Compound  Symmetry  Case  Functional  Remark  Volume [Å³/atom]  lab value
tetragonal strontium copper oxide Sr$_{2}$CuO$_{4}$  I4/mmm  under 4 GPa pressure  PET-MAD-S 1.6 (machine-learned potential)  -  12.6  -
K3Mg2BiO6  C2/m  -  MACE-MPA-0 (machine-learned potential)  -  14.4  -
MnP-type WP  -  [100] axis strained uniaxially by +2%  r2SCAN  -  14.7  unstrained WP (Pnma): volume 14.39 Å³/atom (diffraction)
monoclinic Ge5 Mo3 Si1  C2  -  MACE-MPA-0 (machine-learned potential)  -  15.1  -
rhombohedral lithium nickel silicide Li$_{2}$Ni$_{3}$Si  R$\bar{3}$m  -  HSE06  -  12.2  -
Pt  -  -  HSEsol+SOC  -  14.8  volume 15.08 Å³/atom (diffraction)
cubic calcium fluoride CaF$_{2}$  Fm$\bar{3}$m  [110] axis strained uniaxially by -2%  SevenNet-l3i5 (machine-learned potential)  -  13.9  unstrained CaF2 (Fm-3m): volume 13.59 Å³/atom (diffraction)
tetragonal strontium iridium gallium germanide Sr$_{2}$Ir$_{2}$GaGe  P4mm  -  optB88-vdW  -  23.6  -
orthorhombic S1 Sc3 Se2  Immm  [001] axis strained uniaxially by +2%  HSE12s  -  19.4  -
hexagonal magnesium gold gallium germanide Mg$_{3}$AuGa$_{3}$Ge$_{2}$  P$\bar{6}$2m  -  MACE-MPA-0 (machine-learned potential)  -  18.9  -
rhombohedral Cu6 S1 Se3  R3  -  r2SCAN  -  16.4  -
tetragonal RhAl$_{7}$ intermetallic  P4/mmm  -  PBEsol  -  15.2  -
HfZrTa4  F-43m  -  PET-OMat-S (machine-learned potential)  -  20.1  -
delafossite CuInO$_{2}$  -  -  PBEsol  -  13.7  volume 13.60 Å³/atom (diffraction)
tetragonal Al1 As4 N1 Sb4  I$\bar{4}$  -  AM05  -  23.8  -
tetragonal Ti$_{2}$TaRh$_{3}$ intermetallic  P4/mmm  -  SevenNet-l3i5 (machine-learned potential)  -  15.5  -
hexagonal zirconium nickel silicide ZrNi$_{3}$Si$_{2}$  P6/mmm  -  HISS  doubtful  12.8  -
rhombohedral lithium cadmium tin bromide Li$_{2}$CdSnBr$_{6}$  R3  (10$\bar{1}$0) in-plane biaxial strain of +1.5%  PBEsol  -  27.1  -
tetragonal lithium gallium selenide LiGaSe$_{2}$  I$\bar{4}$2d  -  HISS  -  23.0  LiGaSe2 (Pna21): volume 22.98 Å³/atom (diffraction)
orthorhombic P1 Te1 Ti1  Immm  -  HSE06  -  18.4  -
orthorhombic TaW$_{2}$Nb intermetallic  Immm  -  HSE06  -  16.7  -
cubic tungsten germanide W$_{7}$Ge  Pm$\bar{3}$  -  r²SCAN+SOC  -  15.8  -
FeB-type HfB  Pnma  -  BEEF-vdW  -  13.0  -
rhombohedral sodium lanthanum telluride NaLaTe$_{2}$  R$\bar{3}$m  -  PBEsol  -  33.5  -
LiBeZrAu  F-43m  -  r2SCAN  -  15.3  -
TiHf2NbC2  Pm  -  r²SCAN+rVV10  -  14.9  -
GaAl4P2As3  I-4m2  -0.75% uniaxial strain along [110]  PET-OMat-S (machine-learned potential)  -  22.4  -
rhombohedral cadmium zinc telluride Cd$_{6}$ZnTe$_{7}$  R3m  -  PET-OMat-S (machine-learned potential)  -  35.4  -
hexagonal LaCu$_{2}$Ag$_{3}$ intermetallic  P6/mmm  -  HSE06  -  19.6  -
tetragonal Ni$_{2}$AgAl$_{3}$ intermetallic  P4/mmm  -  r²SCAN+rVV10  -  13.1  -
tetragonal cesium silver carbide CsAgC$_{2}$  P4/mmm  -  optB88-vdW  -  30.4  -
monoclinic Ag2 Ga2 S1 Se1 Te2  C2  -  SevenNet-l3i5 (machine-learned potential)  -  27.7  -